Simulation summary

Crystal  Symmetry  Case  Theory  Result  experiment
CdCl2-type CoCl2  -  ε_[11-20] = -1.6%, uniaxial  rVV10  calculated band-gap energy 0.5 eV  unstrained CoCl2 (R-3m): optical gap = 3.35 eV (single crystal, charge-transfer absorption edge)
BiScAl2O6  I-42m, tetragonal  -  GLLB-SC  direction-averaged hole mass mh (harmonic mean) 1.036 m0  -